{"compound": "baghdadite (Ca3ZrSi2O9)", "method": "hybrid DFT (HSE06)", "total (electronic + ionic) dielectric constant": 11.5, "observed": "static permittivity = 10.6 (ceramic, at microwave frequency)"}
{"compound": "InI", "space_group": "Cmcm, no. 63", "method": "r2SCAN0", "total (electronic + ionic) dielectric constant": 48.0, "observed": "static permittivity = 26 (orthorhombic, 298 K)"}
{"compound": "scheelite-type PbWO4", "space_group": "I4_1/a, no. 88", "method": "B3LYP", "total (electronic + ionic) dielectric constant": 37.7, "observed": "static permittivity = 21.4 (ceramic, microwave frequency)"}
{"compound": "MnNb2O6", "space_group": "Pbcn, no. 60", "method": "r2SCAN+rVV10, with HSE06's ε∞", "total (electronic + ionic) dielectric constant": 22.8, "observed": "static permittivity = 22.4 (ceramic, microwave frequency)"}
{"compound": "MgTe2O5", "space_group": "Pbcn, no. 60", "method": "BLYP", "total (electronic + ionic) dielectric constant": 15.9, "observed": "static permittivity = 10.5 (ceramic, at 5.3 GHz)"}
{"compound": "tremolite Ca2Mg5Si8O22(OH)2", "method": "r2SCANh", "total (electronic + ionic) dielectric constant": 6.4, "observed": "static permittivity = 7.6 (tremolite)"}
{"compound": "wolframite-type MgWO4", "method": "r2SCANh", "total (electronic + ionic) dielectric constant": 13.1, "observed": "static permittivity = 18 (298 K, eps11 component, 5-500 kHz)"}
{"compound": "ErFeO3", "space_group": "Pnma, no. 62", "method": "r2SCAN+rVV10, with HSE06's ε∞", "total (electronic + ionic) dielectric constant": 26.8}
{"compound": "MgNb2O6", "space_group": "Pbcn, no. 60", "method": "revPBE+D3", "total (electronic + ionic) dielectric constant": 22.9, "observed": "static permittivity = 21 (ceramic, 298 K)"}
{"compound": "α-LiZnPO4", "method": "r2SCAN+D4", "total (electronic + ionic) dielectric constant": 5.6}
{"compound": "NaCl-type CsF", "method": "r2SCAN+D3", "total (electronic + ionic) dielectric constant": 8.0, "observed": "static permittivity = 8.08 (293 K)"}
{"compound": "zinc-blende ZnSe", "space_group": "F-43m", "method": "DFT (r2SCAN)", "total (electronic + ionic) dielectric constant": 9.5, "observed": "static permittivity = 9.2 (zincblende)"}
{"compound": "CaSnSiO5", "space_group": "C2/c", "method": "DFT (r2SCAN)", "total (electronic + ionic) dielectric constant": 18.3, "observed": "static permittivity = 11.4 (polycrystal, microwave dielectric measurement)"}
{"compound": "CdCl2-type NiI2", "space_group": "R-3m", "method": "HSE06+D3", "total (electronic + ionic) dielectric constant": 7.3, "observed": "static permittivity = 8 (in the basal plane, infrared reflectivity)"}
{"compound": "alpha-Bi2Mo3O12", "method": "RPBE", "remark": "it relaxed far from the starting structure", "total (electronic + ionic) dielectric constant": 18.2, "observed": "static permittivity = 19 (ceramic, at microwave frequency)"}
{"compound": "double perovskite La2MgTiO6", "method": "RPBE", "total (electronic + ionic) dielectric constant": 41.3, "observed": "static permittivity = 27 (ceramic, microwave frequency, sol-gel)"}